At the hybrid DFT (HSE06) level, triclinic Hf3O8Rb2 (space group P-1) shows a net spin moment of 0.00 Bohr magnetons per atom. At the Boltzmann equation in r2SCAN level, rhombohedral BeSe4Zn3 (space group R3m) (temperature: 300) shows an average lattice thermal conductivity at room temperature (r2SCAN) of 15.3 W/m-K, a lattice thermal conductivity along the least conductive direction at room temperature (BTE, r2SCAN) of 13.80 W/m-K, a ratio of maximum to minimum directional lattice thermal conductivity at room temperature from the Boltzmann transport equation with the r2SCAN functional of 1.16, a mean phonon Γ/ω at room temperature (r2SCAN BTE) of 1.17 % and a relative coherence contribution to the lattice thermal conductivity at room temperature (BTE, r2SCAN) of 1.25 %. According to DFT-PBEsol, rhombohedral N26Sc20Zr7 (space group R3m) has a compression modulus of 221 GPa. At the HSE06, on the structure from r2SCAN+U level, monoclinic FeO4V (space group C2/m) shows an optical permittivity ε_opt of 5.57. At the Boltzmann equation in the hybrid HSE06 level, monoclinic B16La3W4Y (space group Pm) (temperature: 300) shows a HSE06 lattice thermal conductivity κ_lat at room temperature, averaged over x, y and z of 35.7 W/m-K, a smallest eigenvalue of κ_lat (HSE06, phonon BTE, T = 300 K) of 25.32 W/m-K, a κ_ph anisotropy ratio (max/min, 300 K, HSE06-BTE) of 2.00, an average phonon linewidth as a percentage of frequency at room temperature from a BTE calculation at the HSE06 level of 0.39 % and a proportion of lattice thermal conductivity due to interband phonon tunnelling at room temperature (Boltzmann transport, HSE06) of 0.55 %. According to AMSET without the carriers' screening of phonons (r2SCAN's bands fitted to HSE06's, with spin-orbit coupling), tetragonal AgGaTe2 (space group I-42d) (temperature: 600, bands: hse06, carriers: holes, doping: 19) has a thermoelectric power from AMSET for 10¹⁹ holes/cm³ at 600 K of 333 μV/K, an AMSET power factor S²σ at optimal hole doping at 600 K of 19.3 μW/(cm K²), a p-type PF_max (AMSET, best axis, 600 K) of 20.1 μW/(cm K²), a best-to-worst-axis S²σ ratio at 600 K from AMSET, at the hole concentration that maximises the best-axis S²σ of 1.1 and a p-type zT_max at 600 K for an assumed κ_lat of 0.64. At the DFT (r2SCAN) level, tetragonal ORhY3 (space group I4/mcm) shows a net spin moment of 0.00 Bohr magnetons per atom. At the OFR2 level, VCr (space group Fd-3m) shows an atomic volume of 12.0 A^3/atom. According to DFT-PBEsol, tetragonal CuLaSnTe (space group P4/nmm) has an atomic volume of 24.2 A^3/atom. At the HSEsol level, hexagonal Ba3GeO (space group P6_3/m) shows a ΔH_f of -1.41 eV/atom. According to DFT (r2SCAN), orthorhombic K6Ni3P4Sb2 (space group Cmcm) has a net spin moment of 0.00 Bohr magnetons per atom. At the r2SCAN+rVV10 level, Bi2GaAsTe6 (space group R3) shows a ΔH_f of -0.21 eV/atom. At the phonons alone in PBEsol, at 300 K level, trigonal Al4Be16Rh3Ru (space group P3m1) shows an electronic mean free path ℓ at room temperature of 18.4 nm. According to r2SCAN+rVV10, InSbSeS2 (space group Pnma) has an atomic volume of 24.7 A^3/atom. According to DFT (r2SCAN), rhombohedral In3O (space group R-3m) has a net spin moment of 0.00 Bohr magnetons per atom. At the DFT (r2SCAN) level, monoclinic ReS28TaW12 (space group Pm) shows a calculated Kane parameter E_p for the transition across the lowest direct bandgap of 0.00 eV. According to revTPSS, tetragonal CCa4OPb2Y2 (space group P4/mmm) has a density of 5.55 g/cm^3 and an electronic DOS g(E_F) of 0.05 per eV per atom. At the PBE0 level, lutetium aluminum garnet (Al5Lu3O12) (remark: without LO-TO splitting) shows a top zone-centre optical mode of 886 cm⁻¹. In experiments on Al5Lu3O12 (Ia-3d), the highest zone-centre phonon is 864 cm⁻¹ (polycrystal, doped, 295 K, Raman scattering). According to DFT (r2SCAN), tetragonal Nb5ReTi4 (space group P4/m) has an atomic volume of 17.1 A^3/atom. At the DFT (r2SCAN) level, MgZn2-type DyRe2 (remark: 4f moments left out) shows a net spin moment of 0.00 Bohr magnetons per atom. At the HSE06 with spin-orbit coupling level, monoclinic BiSb3 (space group P2/m) shows an E_g (HSE06+SOC) of 0.00 eV and an E_inv (HSE06, negative for inverted bands) of -0.13 eV. According to r2SCAN, from the Fermi surface, Cu7Ge (space group Pmn21) has a mean intraband plasma frequency of 5.51 eV. At the DFT (r2SCAN) level, Pa3Rh3Sb4 (space group Imm2) shows a maximum on-site magnetic moment of 1.28 Bohr magnetons, a magnetization of 0.00 T, an absolute DOS spin polarization at E_F of 0.00 % and an energy advantage of parallel spin alignment over the best alternative arrangement of -16 meV per magnetic atom. According to hybrid DFT (HSE06), monoclinic CuNbO5Ti (space group P2_1) has a static relative permittivity of 19.4.